When Au4Al in I4/m is calculated with PET-OMAD-S (machine-learned potential), the formation energy is -0.2 eV/atom.

When V₃In in Pm3̄n is calculated with RPA@r2SCAN (remark: doubtful: it includes the strain energy of another functional's geometry), the formation energy is 0.1 eV/atom.

We ran HSE06+BSE on SrMgO4 in C2 and found that its binding energy of the lowest direct exciton is 2.915 eV and its energy of the lowest bright exciton is 4.550 eV.

We ran r2SCAN meta-GGA on YAuAgIn in F4̄3m and found that its volume is 21 Å³/atom.

When W2HfSi2C5 in P3m1 is calculated with HSE06 hybrid DFT, the density of states within about 0.2 eV of the Fermi level is 0.430 states/eV per atom.

We ran r2SCAN meta-GGA on Ga3AlN2As2 in R3m (remark: without LO-TO splitting) and found that its highest zone-center phonon frequency is 681 cm-1.

When Mg₃PBrI₂ in Pm is calculated with DFT-LDA (remark: doubtful), the hole mass (harmonic mean over directions) is 0.592 m_e.

When NaAg₂YCl₆ in R3̄ is calculated with r2SCANh+SOC, the volume is 26 Å³/atom.

We ran MS-PBEl on HfVGe₂ in Imm2 (remark: doubtful: the cell isn't fully relaxed) and found that its volume is 18 Å³/atom.

We ran DFT (PBEsol) on α-SnS in Pnma (-1.5% biaxial strain in the (001) plane) and found that its volume is 23 Å³/atom. In experiments on unstrained SnS (Pnma), the volume is 24.31 Å³/atom (diffraction).

We ran HSE06+D3(BJ) on HfSnS₄ in P3̄m1 (biaxially strained by +1.5% in the (0001) plane, cell otherwise fixed) and found that its theoretical smallest direct gap is 2.632 eV.

When Na₂ThAs₂ in P3̄m1 (+2.4% equibiaxial strain in (112̄0)) is calculated with LC-ωPBE, the theoretical band gap is 5.9 eV.

When gallium oxide (Ga₂O₃) in R3m is calculated with PBEsol+D3(BJ) (remark: doubtful: it includes the strain energy of another functional's geometry), the energy relative to the C2/m structure is 52.02 meV/atom.

When CsKWO₂F₄ in Cm (biaxially strained by +3% in the (001) plane, cell otherwise fixed) is calculated with DFT (PBEsol), the mean electronic relative permittivity is 2.437 and the long-wavelength refractive index (mean over directions) is 1.561.

When AuPd in P6̄m2 is calculated with r2SCAN meta-GGA, the elastic Debye temperature is 218.4 K.

When Sr₂MgZn in P4/mmm (under +2.25% shear between [100] and [001]) is calculated with PET-OMat-S (machine-learned potential) (remark: without LO-TO splitting), the highest zone-center phonon frequency is 161 cm-1.

When Sc2TiCu3 in Cmmm (on the lattice of Sc2TiPd3) is calculated with r2SCAN meta-GGA, the density of states within about 0.2 eV of the Fermi level is 0.873 states/eV per atom, the spin polarisation near the Fermi level is 25.35 % and the largest spin moment on one atom is 0.831 μB.

We ran r2SCAN meta-GGA on Sc₂IrCu in Fm3̄m (biaxially strained by +2.4% in the (110) plane, cell otherwise fixed) and found that its lowest optical phonon at the zone centre (negative if imaginary) is 83.87 cm⁻¹.

When Nb3CoAl3Ga2 in P-62m is calculated with DFT (PBEsol), the net magnetic moment is 0.1 μB/atom.

We ran r2SCAN meta-GGA on MgZn₄SeTe₄ in Imm2 (uniaxial [001] strain of +1.2%) (remark: without LO-TO splitting) and found that its highest zone-center phonon frequency is 304 cm-1.

When HfCo₂Cu in P4/mmm (at the lattice parameters of HfRh₂Cu) is calculated with HSE06 hybrid DFT, the net magnetic moment is 0.5 μB/atom.

We ran HISS on La₄Cu₃Ge in Pmm2 (+0.8% equibiaxial strain in (001)) and found that its volume is 26 Å³/atom.

We ran PET-OMat-S (machine-learned potential) on TaNi5 in Cmmm (-2.25% biaxial strain in the (001) plane, other dimensions held) and found that its lowest optical phonon at the zone centre (negative if imaginary) is 154.7 cm⁻¹.

We ran r2SCAN meta-GGA on TiNi₅P in P4/mmm (remark: without LO-TO splitting) and found that its highest zone-center phonon frequency is 387 cm-1.

We ran PBEsol+D3 on Sr₂CaO₂ClBr in I4mm (remark: doubtful) and found that its hole mass (harmonic mean over directions) is 0.945 m_e.

We ran EAM (force field) on Pt₁₀PdAu in C2/m and found that its bulk modulus is 272 GPa.

When CaPb₂SnTe₄ in P4/mmm is calculated with GW (G₀W₀@r2SCAN), the theoretical band gap is 0.8 eV.

When Ta3Mo4 in R-3m is calculated with DFT (PBEsol), the volume is 16 Å³/atom.

We ran r2SCAN+D3(BJ) on ZrNbN2 in Pmmn and found that its volume is 11 Å³/atom.

We ran r2SCAN+D3(BJ)-ATM on CrB-type YSi in Cmcm (+0.8% uniaxial strain along [100]) and found that its volume is 22 Å³/atom.

When TaCo₂Al in P4/mmm is calculated with r2SCAN meta-GGA (remark: without LO-TO splitting), the highest zone-center phonon frequency is 357 cm-1.

We ran SevenNet-0 (machine-learned potential) on Pb₂CGe in Fmm2 and found that its volume is 29 Å³/atom.